Simulation summary

crystal, symmetry, case, method, remark, result, lab value
In7AlAs2Sb6, Pm, -, PET-MAD-S 1.6 (machine-learned potential), -, bulk modulus B 47 GPa, -
AgCdHgBSe4, I-4, under uniaxial strain of +3% in the [100] direction, HSE06, -, unit-cell edge length c 11.38 Å; crystal density 6.423 g/cc; average nearest-neighbor distance 2.302 Å; smallest first-neighbour distance of cadmium 2.655 Å; longest Cd–X distance (X = first-shell neighbor) 2.657 Å; mean lateral strain ε_lat -1.135 %, -
KMg4PAs2, P4/mmm, at a pressure of 2 GPa, r2SCAN, -, hole eff. mass (directional harmonic avg.) 0.605 m₀, -
LiScPb2O6, P-31m, -, PBEsol, -, V/N 13 Å^3/atom, -
Fe3RhSi4, R3, -, PET-OMat-S (machine-learned potential), -, heat of formation -0.5 eV/atom, -
Ca2TiO4, I4/mmm, -, HSE06, doubtful: it includes the strain energy of another functional's geometry, heat of formation -3.2 eV/atom, -
YRh2B2C, I4/mmm, -, PBEsol, without LO-TO splitting, highest optical phonon frequency at Γ 1286 1/cm, -
Sr2Mg2SiGe, Ima2, -, vdW-DF-cx, doubtful: it includes the strain energy of another functional's geometry, heat of formation -0.5 eV/atom, -
Mg8Cu5AuGe2, C2/m, at a pressure of 8 GPa, r2SCAN, -, length of lattice vector a 14.62 Å; b-axis length 4.357 Å; unit-cell edge length c 7.562 Å; crystal density 5.974 g/cc; average nearest-neighbor distance 2.640 Å; smallest first-neighbour distance of gold 2.687 Å, -
MgSnCSe, Pmm2, -, MACE-MPA-0 (machine-learned potential), -, energy relative to the ordered I212121 structure 33.51 meV per atom, -
C2HgN2Te2, C2/m, -, LDA, -, lowest ω_opt(Γ) (< 0 if imaginary) -47.49 1/cm, -
AuCu2GeTe4, P1, -, r2SCAN, -, crystal density 6.867 g/cc; average nearest-neighbor distance 2.577 Å; length of lattice vector a 7.367 Å; b-axis length 7.383 Å; unit-cell edge length c 8.539 Å, -
N, R-3c, at 2 GPa, RS-DDH, -, calculated VBM–CBM gap 12.6 eV, "N2 (Pa-3): optical gap 8.5 eV (film, 6 K, VUV absorption)"
BiN2F5, Immm, "biaxially strained by +3% in the (100) plane, cell otherwise fixed", PBEsol0, -, calculated VBM–CBM gap 5.2 eV, -
Sc4SnPTe2, P2/m, -, MACE-MPA-0 (machine-learned potential), -, heat of formation -1.1 eV/atom, -
SnV2S2Se4, C2/m, -, HSE06+D3(BJ), -, mean density of states in a window of roughly ±0.2 eV centred on EF 0.240 states/eV per atom, -
ZrRu7, Fm-3m, -, PBEsol, -, bulk modulus B 294 GPa, -
gamma-Ba4Ta2O9, P63/m, -, PBEsol, doubtful, hole eff. mass (directional harmonic avg.) 2.835 m₀, -
Fe2Mo, P63/mmc, (11-20)-plane biaxial strain: +0.75%, vdW-DF2, doubtful, mean density of states in a window of roughly ±0.4 eV centred on EF 1.150 states/eV per atom; electron spin polarization in an energy window around EF 12.36 %; largest local magnetic moment (spin contribution) 1.233 μB, -
CsTaAs2O8, C2/m, -, r2SCAN, -, length of lattice vector a 8.802 Å; b-axis length 5.481 Å; unit-cell edge length c 8.955 Å; crystal density 4.563 g/cc; average nearest-neighbor distance 1.826 Å; β (conventional cell) 94.65 °, -
YMn2Al2, I4/mmm, -, PBEsol, not the ground state, heat of formation -0.1 eV/atom, -
Al2SeS, -, sheet, LDA, -, calculated VBM–CBM gap 1.9 eV, -
Ba2UCoO6, Fm-3m, -, PBEsol+U, -, largest local magnetic moment (spin contribution) 2.421 μB, -
In2GaBNP3, P1, +1% biaxial strain in the (010) plane, SevenNet-0+D3(BJ) (machine-learned potential), -, V/N 18 Å^3/atom, -